Computed values

Within rVV10, germanium at the gallium position in trigonal GaIn₃Se₃S (P3m1) (1 in 4) is found to have a ΔE_sub of 1.2 eV.
A 2D sheet of rhombohedral Sb₂SSeTe (R3m) (1 layer) was studied in hybrid DFT (HSE06) (remark: doubtful), where its ionization energy equals 6.2 eV.
SrCdF4 (P4/mmm) was studied in DFT-PBE, where its CBM effective mass equals 0.50 m0.
Measurements on Sb2S3 (Pnma) find a band gap of 1.62 eV. Within GLLB-SC, Sb2S3 (C2/m) is found to have a calculated VBM–CBM gap of 2.0 eV.
Within PBE0@PBE, Sb substituting for Si in Si2N2O (Cmc21) (1 in 12) is found to have a calculated gap between the highest occupied and lowest unoccupied levels of 2.330 eV, a total spin magnetic moment of the cell of 1 μ_B and a maximum local spin moment of 0.193 μ_B.
Within DFT-PBEsol, the (111) surface of Rb2OsBr6 (Fm-3m) (6.0 Å film) is found to have a DOS within ~0.2 eV of E_F of 0.625 states/eV per atom, a spin polarisation in the vicinity of the Fermi level of -99.85 % and a maximum local spin moment of 1.170 μ_B.
Within MACE-MPA-0 (machine-learned potential), the (110) surface of Heusler Co2MnGa (Fm-3m) (4.0 Å film) is found to have a surface energy of 1.9 J/m^2.
orthorhombic MoW₃Si₈ (Immm) was studied in vdW-DF-cx (remark: doubtful: it includes the strain energy of another functional's geometry), where its heat of formation equals -0.4 eV atom⁻¹.
Within PET-OMat-S (machine-learned potential), nitrogen at the sulfur position (next to 4 Y) in orthorhombic CuY₂KS₄ (Cmcm) (1 in 16) is found to have a ΔE_sub of 3.2 eV.
Within HSE06@PBE, trigonal LiSbTe₂ (P3̄m1) is found to have a calculated VBM–CBM gap of 1.0 eV.
Measurements on Mg0.2Zn0.8O (wurtzite, P63mc) find a band gap of 3.58 eV (film, 300 K, UV-Vis transmittance and reflectance). Within PBEsol+D3, F substituting for O (site 1 of 5) in MgZn4O5 (Cm) (1 in 15) is found to have a calculated maximum bandgap in the neighbourhood of the Fermi energy of 1.106 eV and a calculated gap between the highest occupied and lowest unoccupied levels of 0.000 eV.
tetragonal SrBaS₃ (I4₁md) was studied in WC (remark: doubtful: it includes the strain energy of another functional's geometry), where its Ba₂S₃–Sr₂S₃ mixing energy (I41md endmembers as reference) equals 23.69 meV per atom.